Simulation summary

Crystal & Symmetry & Functional & Result & experiment \\
\hline
Be2Ga4Sn2SiO14 & P1 & HSE06 & density 5.94 g/cm³; energy above competing phases 35 meV/atom & - \\
LiAlW7Si13N28 & R3 & r2SCAN & bulk modulus 107 GPa & - \\
alpha-LaC2 & - & PBEsol, Reuss's bound at 300 K & Reuss bulk modulus at 300 K by PBEsol 93.7 GPa & bulk modulus = 76.3 GPa (tetragonal CaC2-type, 300 K, synchrotron powder XRD in diamond anvil cell) \\
Mo2Pt (112) surface & Cmcm & r2SCAN & work function 4.24 eV & - \\